Within HSE06 hybrid DFT, Ba2RuC18H18Cl6 (P-1, no. 2) is found to have a theoretical bandgap energy of 3.3 eV. Within HSE06 hybrid DFT, SrMg2Al2N4 (P4/m, no. 83) is found to have a theoretical bandgap energy of 3.7 eV. ZrTiCl2 (R3m) was studied in HSE06 hybrid DFT (remark: without spin-orbit coupling), where its theoretical bandgap energy equals 0.0 eV. Within HSE06 hybrid DFT, MgZn2Sb3 (P2_1/c, no. 14) is found to have a theoretical bandgap energy of 0.8 eV. Within HSE06 hybrid DFT, AlN (P6_3mc, no. 186) is found to have a theoretical bandgap energy of 2.7 eV. Measurements on AlN (wurtzite, P63mc) find a band gap of 6.23 eV. InGe2Te (P-3m1, no. 164) was studied in HSE06 hybrid DFT, where its theoretical bandgap energy equals 0.5 eV. Within HSEsol, GaSi4C4N (R3m, no. 160) is found to have a theoretical bandgap energy of 2.8 eV. Within HSE06 hybrid DFT, NdWN3 (Pna2_1, no. 33) (remark: 4f levels left out) is found to have a theoretical bandgap energy of 1.8 eV. Pr5OsTl2 (Pbam, no. 55) was studied in r2SCAN meta-GGA (remark: 4f levels left out), where its theoretical bandgap energy equals 0.0 eV. Within r2SCAN+rVV10, Sc3Sb2S (P-3m1) is found to have a theoretical bandgap energy of 0.0 eV. ScTi3 (P6_3/mmc, no. 194) was studied in r2SCAN meta-GGA, where its theoretical bandgap energy equals 0.0 eV. Within HSE06 hybrid DFT, MgZn2O3 (Imm2, no. 44) is found to have a theoretical bandgap energy of 3.2 eV. Experiment gives MgZn2O3 (alloy, P63mc) a band gap of 3.99 eV (film, optical transmission).